{"compound": "Ta3S2", "space_group": "I4/mmm", "observed": "Ta3S2 (Aem2): volume 18.05 Å³/atom (diffraction)", "method": "BEEF-vdW", "atomic volume [A^3/atom]": 18.2}
{"compound": "Ta4W5", "space_group": "P-3m1", "method": "EAM (force field)", "atomic volume [A^3/atom]": 16.7}
{"compound": "La3As2Se", "space_group": "C2/m", "method": "SevenNet-0 (machine-learned potential)", "atomic volume [A^3/atom]": 29.1}
{"compound": "In2SeBr2Cl2", "space_group": "Fmmm", "method": "PBEsol", "atomic volume [A^3/atom]": 30.8}
{"compound": "Rh4Sn3Pb5", "space_group": "P-43m", "system": "+2.4% uniaxial strain along [110]", "method": "r²SCAN+rVV10+SOC", "atomic volume [A^3/atom]": 22.8}
{"compound": "TiZr3SSe7", "space_group": "P3m1", "system": "+0.5% biaxial strain in the (0001) plane", "method": "rVV10", "atomic volume [A^3/atom]": 25.0}
{"compound": "GdAg2Si2", "space_group": "I4/mmm", "method": "HSE06", "atomic volume [A^3/atom]": 18.7}
{"compound": "Hg3Zn3SeTe5", "space_group": "P3m1", "system": "at 1.5 GPa", "method": "HSE06", "atomic volume [A^3/atom]": 30.2}
{"compound": "NbCrCo", "space_group": "Imma", "system": "at 12 GPa", "method": "BEEF-vdW", "atomic volume [A^3/atom]": 12.7}
{"compound": "Mg3Cd3HfO8", "space_group": "C2/m", "method": "AM05", "atomic volume [A^3/atom]": 12.5}
{"compound": "CsK2Cu3As2", "space_group": "R-3m", "method": "r²SCAN+SOC", "atomic volume [A^3/atom]": 26.0}
{"compound": "WMo", "space_group": "Cmmm", "method": "LAK", "atomic volume [A^3/atom]": 16.3}